Computed values

cyanospinel potassium tetracyanomercurate; DFT (LDA); elastic stiffness c33 27.2 GPa; elastic stiffness c44 1.9 GPa; elastic stiffness c66 1.9 GPa
Ba3NiSb2O9 (P6_3mc, hexagonal); DFT-PBEsol; ΔHf -2.05 eV per atom
C40 NbSi2 (P6222); BEEF-vdW; cell parameter a 4.803 Å; c lattice constant 6.606 Å; vs experimental value: a = 4.785, c = 6.576 Å (CrSi2 type (C40), X-ray diffraction)
UO2 (Fm-3m), on the r2SCAN+U structure; r2SCANh; calculated direct band gap 1.80 eV; vs experimental value: band gap 1.87 eV (approximate value)
MgAgAs-type ErPdSb; PBE+D3; cell parameter a 6.480 Å; vs experimental value: a = 6.472 Å (single crystal, single-crystal X-ray diffraction)
MgO (magnesium oxide); rev-vdW-DF2; average volume per atom 9.5 Å³/atom; vs experimental value: volume 9.34 Å³/atom (296 K, diffraction)
rhombohedral nickel subsulfide; HSEsol; average volume per atom 12.6 Å³/atom; vs experimental value: volume 13.60 Å³/atom (diffraction)
skutterudite rhodium triantimonide; PBE0; compression modulus 105 GPa; vs experimental value: bulk modulus 95 GPa (skutterudite, powder, 298 K, Birch fit below 10 GPa, B0' fixed at 6, high-pressure XRD)
orthorhombic arsenic pentoxide; vdW-DF2; cell parameter a 4.815 Å; b-axis lattice constant 8.742 Å; c lattice constant 8.990 Å; vs experimental value: a = 4.626, b = 8.45, c = 8.646 Å (diffraction, on the paper's own axes)
L12 scandium trialuminide (Pm-3m, cubic); DFT (LDA); average volume per atom 16.4 Å³/atom
intermetallic YRh2 (Fd-3m, cubic); vdW-DF2; cell parameter a 7.735 Å; vs experimental value: a = 7.459 Å (C15 Cu2Mg type)
orthorhombic lanthanum rhodate; BEEF-vdW; cell parameter a 5.870 Å; b-axis lattice constant 7.971 Å; c lattice constant 5.564 Å; vs experimental value: a = 3.94 Å (perovskite type, on the paper's own axes)
GaAs (gallium arsenide); r2SCAN0; highest zone-center phonon frequency with LO-TO splitting 300 cm⁻¹; ωLO(Γ) 300 cm⁻¹; vs experimental value: zone-centre LO phonon 292 cm⁻¹ (cubic)
Mn5Si3O12 (Ia-3d); HSE06+D3 (remark: D3 may have made this false); calculated E_gap 2.91 eV
cesium mercury sulfide Cs2Hg6S7 (P4_2nm, tetragonal); r2SCANh; ΔHf -0.56 eV per atom
rock-salt lithium bromide (Fm-3m, cubic); PET-OMat (a learned potential that was trained on PBE), at its own relaxed structure and not DFT's; ΔHf -1.55 eV per atom; vs experimental value: formation enthalpy -1.82 eV/atom (NaCl type, 298 K)
CdCl2-type cobalt chloride (R-3m, rhombohedral), using the r2SCAN-rVV10 relaxed structure; hybrid DFT (HSE06) (remark: on the structure from r²SCAN+rVV10, of the electrons alone, at long wavelengths); index of refraction (n) 1.86; birefringence 0.196; vs experimental value: refractive index 1.51 (at 630 nm)
intermetallic Zr2Ag (I4/mmm, tetragonal); r2SCAN+D3; average volume per atom 20.9 Å³/atom; vs experimental value: volume 21.08 Å³/atom (diffraction)
CuSiO3·H2O (R-3); r2SCAN0; elastic stiffness c33 188 GPa; elastic stiffness c44 48.0 GPa; elastic stiffness c66 45.5 GPa
NdGaO3 (Pnma); DFT-PBEsol (remark: 4f levels left out); calculated direct band gap 3.91 eV; vs experimental value: smallest direct gap 6.29 eV (generalized ellipsometry)
Ag7PbP3S12 (P21/c); DFT (LDA); ΔHf -0.23 eV per atom
magnesiochromite (magnesium chromite); DFT (r2SCAN) (remark: in its own antiferromagnetic order); magnetic moment 0.00 μB per atom
copper aluminate spinel; MACE-MPA-0 (a learned potential that was trained on PBE), at its own relaxed structure and not DFT's; ΔHf -2.21 eV per atom; vs experimental value: formation enthalpy -1823 kJ/mol, or -2.6984 eV/atom (298 K)
BaMgF4 (Cmc21), on the r2SCAN+D4 structure; DFT (r2SCAN) (remark: of the electrons alone, at long wavelengths); index of refraction (n) 1.49; birefringence 0.0274; vs experimental value: refractive index 1.458 (at 1064 nm, along c)